First-principles data

formula & symmetry & case & expt. & method & result \\
\hline
Sc2TeS2 & Immm & - & - & r²SCAN+rVV10 & net moment 0.0 μB per atom \\
triclinic CaGd4O7 & P-1 & - & - & DFT-r2SCAN & shear modulus 51 GPa; Young's modulus 136 GPa \\
orthorhombic YFe2Ga & Pmma & - & - & DFT-r2SCAN & density 6.55 g/cm³; energy above competing phases 87 meV/atom; cohesive energy 4.37 eV/atom; states at Fermi level 0.53 per eV per atom \\
FeGaAl & P4/nmm & double counting: fixed, bands: r2scan, kelvin: 600 & - & r²SCAN+DMFT at 600 K with a fixed double counting & magnetic ions' share of the states at the poorer edge of the gap by DMFT, taken as 0 if there is no gap or a wide band sets it 0.00 % \\
triclinic Gd3CuO6 & P-1 & - & - & the RPA on the spins' coupling (on r²SCAN+U's orbitals) & lead of parallel spins by the RPA -2 meV per magnetic atom \\
CuMnO2 & C2/m & - & - & spin-polarised G0W0@HSE06 & margin from the conduction edge up to the lowest empty d level by G0W0 from HSE06 0.00 eV \\
Fe4Al3 & C2/m & - & - & DFT-r2SCAN & volume 12 Å³ per atom \\
orthorhombic K2NaAlO3 & Cmme & - & - & DFT-r2SCAN & bulk modulus 67 GPa \\
ilmenite-type CuVO3 & R-3 & - & - & a fit to the RPA's screening (on r²SCAN's bands) & inverse range of the screening 1.41 Å⁻¹ \\
K2HgSnTe4 & I-42m & (110) surface & - & DFT-r2SCAN & surface energy 0.2 J/m² \\
hexagonal Co2Al5 & P63/mmc & - & - & DFT-PBEsol & bulk modulus 137 GPa \\
zinc-blende GaN & F-43m & - & band gap 3.27 eV (zinc-blende, approximate value) & G0W0@HSE06 & least direct gap by G0W0 from HSE06 3.65 eV; excess of the least direct gap over the band gap by G0W0 from HSE06 0.00 eV \\
tetragonal Sm4Co3Ga16 & P4/mmm & - & volume 17.81 Å³/atom (293 K, diffraction) & DFT-r2SCAN & volume 18 Å³ per atom \\
NaSnS2 & R-3m & - & - & r²SCAN+rVV10 & density 3.95 g/cm³; energy above competing phases 88 meV/atom; cohesive energy 3.52 eV/atom; states at Fermi level 0.55 per eV per atom \\
orthorhombic HfSe5 & Cmcm & - & - & DFT-HSE06 & calculated band gap 0.0 eV \\
orthorhombic Sr2CuF6 & Cmce & - & - & r²SCAN+U+rVV10 & energy of formation -3.5 eV per atom \\
monoclinic CdZn2Te3 & Cc & - & - & G0W0@r²SCAN (with r²SCAN's spin-orbit coupling added) & calculated least direct gap by G0W0 with spin-orbit coupling 1.96 eV; calculated excess of the least direct gap over the band gap by G0W0 with spin-orbit coupling 0.00 eV \\
orthorhombic phosphoryl dibromide fluoride (POBr2F) & Pnma & - & - & G0W0 with spin-orbit coupling & calculated band gap 7.6 eV \\
rhombohedral calcium stannate (CaSnO3) & R-3 & - & - & DFT-r2SCAN & net moment 0.0 μB per atom \\
rhombohedral platinum sesquisulfide (Pt2S3) & R-3m & (0001)-oriented surface & - & r²SCAN+rVV10 & work function 5.6 eV \\
monazite-type lanthanum chromate(V) & - & (001)-oriented surface & - & DFT-r2SCAN & ionization potential 5.1 eV \\
tetragonal Cs2CoF5 (100) surface & P4/mmm & - & - & DFT-r2SCAN & surface energy 0.2 J/m² \\
rocksalt manganese selenide & - & - & - & DFT-r2SCAN & shear modulus 41 GPa; Young's modulus 103 GPa \\
trigonal silver aluminum sulfide (AgAlS2) & P3m1 & - & - & DFT-r2SCAN & net moment 0.0 μB per atom \\
orthorhombic MgAu2In2 & Pmmn & - & - & DFT-r2SCAN & volume 21 Å³ per atom \\
Th3Al2C2 & I4/mmm & (107) surface & - & DFT-r2SCAN & work function 3.4 eV \\
monoclinic Co2Ni5 & C2/c & - & - & DFT-r2SCAN & bulk modulus 222 GPa \\
rhombohedral AgAu & R-3m & - & - & DFT-r2SCAN & density 14.56 g/cm³; energy above competing phases 20 meV/atom; cohesive energy 3.20 eV/atom; states at Fermi level 0.26 per eV per atom \\
Mg2In & P-62m & (10-10) surface & - & DFT-r2SCAN & work function 3.9 eV \\
CsLi2(OH)3 & P21/m & - & - & DFT-r2SCAN & bulk modulus 27 GPa \\
tetragonal tungsten digermanide (WGe2) & I4/mmm & - & density 12.1 g/cm³ (MoSi2 type, X-ray density, Ge-rich limit of homogeneity range, X-ray powder diffraction) & DFT-r2SCAN & density 12.10 g/cm³; energy above competing phases 129 meV/atom; cohesive energy 5.11 eV/atom; states at Fermi level 0.20 per eV per atom \\
triclinic Ba10Cu5O17 & P-1 & - & - & DFT-r2SCAN & energy of formation -2.1 eV per atom \\